Computed values

Compound  Symmetry  Case  Theory  Remark  Result  measured
calcite-type GaBO3  -  -  MACE-MPA-0 (machine-learned potential)  -  volume 9.0 Å³/atom  volume = 8.53 Å³/atom (100 K, diffraction)
SiC  P63/mmc  -  PBE  doubtful: it includes the strain energy of another functional's geometry  energy relative to the P63mc structure 781.5 meV/atom  -
perovskite Ti3AlC  -  -  PBEsol  -  density of states within about 0.2 eV of the Fermi level 0.582 states/eV per atom; Drude plasma energy (mean over directions) 3.114 eV; resistivity times mean free path, ρλ (mean over directions) 15.91 10⁻¹⁶ Ω m²  -
PdAg3  I4/mmm, #139  -  EAM (force field)  without LO-TO splitting  highest zone-center phonon 186 cm-1  -
SiZr3O8  Pmm2, #25  -  SevenNet-0 (machine-learned potential)  -  formation energy -2.99 eV/atom  -
SrO  P6_3/mmc, #194  initial structure: P63/mmc  HSE06@PBE  -  theoretical band gap 4.23 eV  SrO (NaCl type, Fm-3m): band gap = 6.0 eV (approximate)
CdMnTe2  R3m  -1.5% uniaxial strain along [11-20]  SevenNet-0+D3(BJ) (machine-learned potential)  not the ground state  energy relative to the unstrained cell 0.361 meV/atom; uniaxial stress, positive in tension -0.290 GPa  -
B-phase VO2  -  biaxial ε_∥ = +2%, (100) plane  PBEsol  -  density of states within about 0.4 eV of the Fermi level 0.435 states/eV per atom; spin polarisation near the Fermi level 86.61 %; largest spin moment on one atom 1.197 μB  -
NaMnBi  P4/nmm, #129  -  r²SCAN  -  largest spin moment on one atom 4.192 μB  ordered moment = 4.5 μB (powder, for Mn, 16 K, neutron diffraction)
2H-Ag  -  relaxed from hcp  EAM (force field)  -  shear modulus (Hill average) 30.08 GPa; Young's modulus (Hill average) 82.36 GPa; energy relative to the fcc structure 0.93 meV/atom; Poisson's ratio (Hill average) 0.369; longitudinal speed of sound in a polycrystal 3.733 km/s; transverse speed of sound in a polycrystal 1.700 km/s  Ag (Fm-3m): Young's modulus = 83 GPa (polycrystal, annealed, commercial purity), longitudinal speed of sound = 3704 m/s (isotropic, derived from tabulated elastic moduli), transverse speed of sound = 1.61 km/s (isotropic); Ag (fcc, Fm-3m): shear modulus = 30.3 GPa, Poisson's ratio = 0.37 (298 K)
AuCuSn2  P-3m1  -  PBEsol  -  lattice constant a 4.229 Å; lattice constant c 5.237 Å; density 10.19 g/cm³; mean distance to the nearest neighbour 2.669 Å; shortest distance from Cu to its first shell of neighbours 2.619 Å; longest distance from Cu to its first shell of neighbours 2.719 Å  a = 4.26, c = 5.269 Å (single crystal, X-ray diffraction)
La3Hg  P63/mmc  -  PET-OMat-S (machine-learned potential)  -  formation energy -0.20 eV/atom  -
ZrS2  P4_2/nmc, #137  -  LDA  -  theoretical smallest direct gap 0.709 eV  -
CaAgAs  P63/mmc  -  r²SCAN  -  volume 22.3 Å³/atom  CaAgAs (P-62m): volume = 21.32 Å³/atom (diffraction)
HfWTi2O8  Imm2, #44  -  SevenNet-l3i5 (machine-learned potential)  -  volume 11.7 Å³/atom  -
GaInO3  Cm, #8  -  PBE+D3  doubtful: it includes the strain energy of another functional's geometry  formation energy -1.66 eV/atom  -
LaYAl2Se6  R32  -  vdW-DF-cx  -  hole mass (harmonic mean over directions) 0.298 m_e  -
TaVSe2  R-3m  -  PBE  doubtful: it includes the strain energy of another functional's geometry  formation energy -0.02 eV/atom  -
CoPtCu6  P-6m2, #187  biaxial ε_∥ = -1.5%, (0001) plane  PBE  -  density of states within about 0.2 eV of the Fermi level 0.833 states/eV per atom; spin polarisation near the Fermi level -58.51 %; largest spin moment on one atom 1.560 μB; energy relative to the unstrained cell 5.788 meV/atom; mean in-plane stress, positive in tension -4.829 GPa  -
W2MoN3  P-6m2  -2% uniaxial strain along [1-100]  MACE-MPA-0 (machine-learned potential)  -  energy relative to the unstrained cell 7.028 meV/atom; uniaxial stress, positive in tension -11.74 GPa  -
Ti7NbC4  R3m, #160  -  PBE  -  formation energy -0.67 eV/atom  -
Ru8GeSi7  Cm, #8  -  r²SCAN  -  density of states within about 0.4 eV of the Fermi level 0.618 states/eV per atom  -
EuIn2Si2  P4mm, #99  -1.2% uniaxial deformation along [001]  PBEsol  -  magnetic moment 1.37 μB/atom  -
Sn2S3Se  Cm, #8  -  PBE+D3(BJ)  -  volume 23.4 Å³/atom  -
Ce2NiSi3  P-6m2, #187  +3% uniaxial deformation along [11-20]  PBEsol  -  volume 18.7 Å³/atom  -
Au2CuSn3  P-3m1, #164  -2% uniaxial deformation along [1-100]  PBE  -  density of states within about 0.4 eV of the Fermi level 0.339 states/eV per atom  -
HfVO4  Cmmm, #65  -  PBEsol  -  lattice constant a 6.527 Å; lattice constant b 6.589 Å; lattice constant c 3.080 Å; density 7.356 g/cm³; mean distance to the nearest neighbour 1.951 Å; shortest distance from V to its first shell of neighbours 1.911 Å  -
PbMg5S3Se3  Cm, #8  -  MS2  doubtful  hole mass (harmonic mean over directions) 1.216 m_e  -
MgGeO3  R-3, #148  same cell size and shape as MgSiO3  PBE  -  static dielectric constant 9.0  unstrained MgGeO3 (Pbca): static permittivity = 6.8 (polycrystal, microwave dielectric measurement)
B2 CoFe  -  -  PBEsol  -  formation energy -0.04 eV/atom  -
Al3P2As  P3m1, #156  biaxial ε_∥ = +2.4%, (0001) plane  SCAN  -  electron effective mass 0.33 m_e  -
TiNb3Ru4  Cmmm, #65  -  LDA  -  volume 14.9 Å³/atom  -